First-principles data

Task: estimate the DFT (PBE) result for CsBF4 (cesium fluoroborate) in P4/nmm.
Answer: density ρ 3.31 g cm⁻³, signed distance to the hull of all other phases (positive above) 24 meV atom⁻¹ and cohesive energy 4.95 eV atom⁻¹
As measured, CsBF4 (barite type, Pnma) has a density of 3.305 g/cm³.

Q: What does r2SCAN meta-GGA give for La2GdAu3In3 in Amm2?
A: The mean atomic volume is 24.8 Å3/atom.

Task: estimate the r2SCAN meta-GGA result for Mn2NiH6 in Immm.
Answer: density ρ 5.34 g cm⁻³, signed distance to the hull of all other phases (positive above) 80 meV atom⁻¹, cohesive energy 2.79 eV atom⁻¹ and density of states at the Fermi level 0.19 per eV per atom

Task: estimate the r²SCAN+rVV10 result for Hf2TiNbTe2 in P4mm (remark: the magnetic order is undecided).
Answer: net magnetization 0.22 μB/atom

Task: estimate the the learned potential PET-OMATPES, at its own relaxed structure and not DFT's result for Rb4Pu3O12 in Immm.
Answer: mean atomic volume of the MLFF-optimized structure 19.73 Å3/atom, formation energy ΔEf with structures relaxed and evaluated by a machine-learned interatomic potential -2.442 eV atom⁻¹ and energy relative to competing phases from a machine-learning potential at its own optimized geometries 43 meV atom⁻¹

Task: estimate the r²SCAN+rVV10 result for 2H-LiNbSe2.
Answer: density ρ 5.95 g cm⁻³, signed distance to the hull of all other phases (positive above) -33 meV atom⁻¹ and cohesive energy 4.70 eV atom⁻¹

Task: estimate the HSE06+D3 result for NaBiO2 in Pm.
Answer: mean atomic volume 14.6 Å3/atom
As measured, NaBiO2 (C2/c) has a volume of 15.60 Å³/atom (diffraction).

Q: What does r²SCAN+rVV10 give for AgYTe2 in P3m1?
A: The net magnetization is 0.00 μB/atom.

Task: estimate the GW (G₀W₀@HSE06) result for La(BrO)(CO3) in Amm2.
Answer: calculated energy gap 5.32 eV

Task: estimate the r2SCAN meta-GGA result for Eu2BeZnSi2 in Pmmn.
Answer: density ρ 5.77 g cm⁻³, signed distance to the hull of all other phases (positive above) 16 meV atom⁻¹, cohesive energy 3.68 eV atom⁻¹ and density of states at the Fermi level 0.76 per eV per atom

Q: What does r2SCAN meta-GGA give for KCr2Si2O8 in C2/m?
A: The density ρ is 4.22 g cm⁻³, the signed distance to the hull of all other phases (positive above) is 98 meV atom⁻¹, the cohesive energy is 5.62 eV atom⁻¹ and the density of states at the Fermi level is 0.25 per eV per atom.

Q: What does r2SCAN meta-GGA give for Sr2MnFeO6 in C2/m?
A: The mean atomic volume is 11.8 Å3/atom.

Q: What does derived from G₀W₀@HSE06 give for BaS (barium sulphide) in Pm-3m?
A: The ΔEg (G₀W₀ − HSE06) is 0.76 eV.

Q: What does r2SCAN meta-GGA give for Ta5Ni2Ge3 in Cmc21?
A: The density ρ is 13.34 g cm⁻³, the signed distance to the hull of all other phases (positive above) is 94 meV atom⁻¹, the cohesive energy is 6.40 eV atom⁻¹ and the density of states at the Fermi level is 0.51 per eV per atom.

Q: What does PBEsol+DMFT at 600 K, paramagnetic give for Li9Fe5O14 in P-1 (double counting: following, kelvin: 600)?
A: The paramagnetic DFT+DMFT gap is 0.3 eV, the maximum single-axis long-lived local moment of the paramagnetic phase from DMFT is 4.5 Bohr magnetons and the largest equal-time local moment along one axis in DMFT is 4.56 Bohr magnetons.

Task: estimate the r2SCAN meta-GGA result for LaCu2O4 in I41/a.
Answer: enthalpy of formation -1.85 eV atom⁻¹

Task: estimate the r²SCAN+U result for Cs2MoF4 in P4/mmm.
Answer: mean atomic volume 25.6 Å3/atom

Task: estimate the DFT (PBE) result for Fe2F5 in C2/c.
Answer: density ρ 3.89 g cm⁻³, signed distance to the hull of all other phases (positive above) -7 meV atom⁻¹ and cohesive energy 4.33 eV atom⁻¹

Q: What does r²SCAN+rVV10 give for Tl4OCl2 in P4/mmm?
A: The enthalpy of formation is -0.88 eV atom⁻¹.

Task: estimate the DFT (PBE) result for Ta3Os5 in Cmmm.
Answer: density ρ 19.65 g cm⁻³, signed distance to the hull of all other phases (positive above) -8 meV atom⁻¹, cohesive energy 8.52 eV atom⁻¹ and density of states at the Fermi level 0.53 per eV per atom

Q: What does r²SCAN+rVV10 give for Li3CaMnN3 in R-3?
A: The highest magnetic moment on any atom is 1.61 Bohr magnetons, the saturation magnetization is 0.00 T and the energy change from FM to the most stable non-FM ordering is -95.1 meV per magnetic atom.

Q: What does r2SCAN meta-GGA give for K3Mn2O8 in R-3m (remark: the magnetic order is undecided)?
A: The net magnetization is 0.08 μB/atom.

Q: What does r²SCANh give for Mg2TiNb8O16 in P2?
A: The density ρ is 5.99 g cm⁻³.

Task: estimate the r²SCAN linear response, Monte Carlo result for Sr2CrRuO6 in Fm-3m (transition: Curie).
Answer: Curie temperature from linear-response exchange parameters 595 K